DFT results

formula  symmetry  case  method  remark  result  measured
Hf3WC4  C2/m, no. 12  -  PET-OMAD-S (machine-learned potential)  -  energy of formation -0.79 eV per atom  -
BaAuSbTe3  P21/m  (010) surface, 6.7 Å film  r²SCAN  -  electron affinity 3.59 eV  -
Y5RhAu4  P4/mmm  (110) surface, 9.9 Å film  r²SCAN+D3(BJ)+SOC  -  work function 3.35 eV  -
Mg2TiPd9  P4/mmm, no. 123  W replacing Ti, site fraction 1/4  optB86b-vdW  -  density of states within about 0.4 eV of the Fermi level 0.802 states/eV per atom  -
ScPt4Al3  R-3m, no. 166  -  PBEsol  without LO-TO splitting  top optical phonon 390 cm⁻¹  -
AlSeO4F  P-1, no. 2  -  DD-r²SCANH  -  theoretical widest gap near the Fermi level 8.511 eV; theoretical gap between filled and empty levels 8.511 eV  -
Cs2MnF5  P4/mmm  Co substituting for Mn, 1 in 4  r²SCAN  not the ground state; doubtful: the moment doesn't fit the electron count, so bands are partly filled on this k-mesh  net spin moment of the cell 14.76 μB; largest spin moment on one atom 3.329 μB  -
TiCoSi  P-62m  Mg substituting for Co, 1 in 9  PBEsol  -  substitution energy 1.95 eV  -
Pt3Ni  Pmmm, no. 47  -  EV93  -  net moment 0.49 μB per atom  -
magnesium metagermanate ilmenite  -  Ru replacing Ge, site fraction 1/8  HSE06  doubtful  theoretical widest gap near the Fermi level 2.314 eV  undoped MgGeO3 (Pbca): optical gap = 5.68 eV (polycrystal, 295 K, diffuse reflectance)
K3AuBr2  Immm, no. 71  -  BEEF-vdW  -  volume 39.9 Å³ per atom  -
SrAu6Ge  R-3m, no. 166  (10-10) facet, 9.9 Å thick layer  PBEsol  -  work function 4.33 eV  -
stannite Cu2CdSnSe4  I-42m  Cr substituting for Sn, 1 in 4  PBEsol  -  substitution energy 0.70 eV  -
NaLiO2  Cmcm, no. 63  -  r²SCAN  doubtful  hole mass (harmonic mean over directions) 1.893 m_e  -
In8PAs6Sb  Fmm2, no. 42  Ge replacing In (next to 2 As, 1 P and 1 Sb), site fraction 1/16  TM  doubtful: it includes the strain energy of another functional's geometry  substitution energy 0.91 eV  -
CaAg2GeS4  I222, no. 23  -  PBEsol  -  shear modulus (Hill average) 12.23 GPa; Young's modulus (Hill average) 33.87 GPa; Poisson's ratio (Hill average) 0.384; longitudinal speed of sound in a polycrystal 3.792 km/s; transverse speed of sound in a polycrystal 1.645 km/s; elastic Debye temperature 200.6 K  -
elpasolite K2NaCrF6  -  (110) facet, 11.7 Å thick layer  PBEsol  -  surface energy 0.46 J/m²  -
double perovskite Sr2LuNbO6  -  neutral Sr vacancy, vs. pure elements, 40 atoms/cell  MS0  doubtful: it includes the strain energy of another functional's geometry  defect formation energy 8.83 eV  -
KAu3Sn3  Pmmn, no. 59  (100) facet, 9.3 Å thick layer  HSE12s  doubtful: it includes the strain energy of another functional's geometry  surface energy 0.46 J/m²  -
W3SnS4Se4  Pm, no. 6  As replacing S (site 1 of 4), site fraction 1/8  r²SCAN+D3(BJ)  -  lattice constant a 5.997 Å; lattice constant b 3.330 Å; lattice constant c 12.45 Å; mean distance from the doped site to its 3 nearest neighbours 2.539 Å; change in volume per atom 0.017 %  -
Mn4FePtNi4  P4/m, no. 83  (110) facet, 4.7 Å thick layer  PET-OMat-S (machine-learned potential)  -  surface energy 1.97 J/m²  -
Cu3Au-type TiPt3  -  -  PET-MAD-S 1.6 (machine-learned potential)  -  volume 15.0 Å³ per atom  volume = 14.80 Å³/atom (diffraction)
TaW2Mo3C3  Cm, no. 8  neutral C vacancy (next to 4 Mo, 1 Ta and 1 W), 27 atoms per supercell  PBEsol  -  density of states within about 0.4 eV of the Fermi level 0.464 states/eV per atom  -
Ti4Mn3Ir  Pmmm  -  PBEsol  -  energy of formation -0.50 eV per atom  -
CdInGaO4  Cm, no. 8  neutral O vacancy (next to 1 Cd, 1 Ga and 2 In), vs. pure elements, 28 atoms/cell  SevenNet-0 (machine-learned potential)  -  defect formation energy 2.97 eV  -
Fe2Co3Ni4  C2/m  (100) surface, 10.0 Å film  HSE06  -  work function 3.95 eV  -
Ga4NP2As  P3m1, no. 156  (11-20) facet, 3.7 Å thick layer  LDA  -  electron affinity 3.54 eV  -
HfTaNb2C4  R3m  -  HSE06  -  theoretical band gap 0.00 eV  -
Cs2ZrBr5I  I4mm, no. 107  Ba replacing Cs, site fraction 1/8  AM05  doubtful: it includes the strain energy of another functional's geometry  substitution energy -0.37 eV  -
ZrHg  P4/mmm, no. 123  -  r²SCAN+rVV10  -  density of states within about 0.4 eV of the Fermi level 0.894 states/eV per atom  -
TaRhCuGa  F-43m  neutral Ga-on-Rh antisite, 32-atom cell, from the pure elements  HSE06  doubtful: it includes the strain energy of another functional's geometry  defect formation energy 3.75 eV  -
Ni4Cu3  I4/mmm, no. 139  (100) facet, 4.9 Å thick layer  HSE06  -  theoretical band gap 0.00 eV  -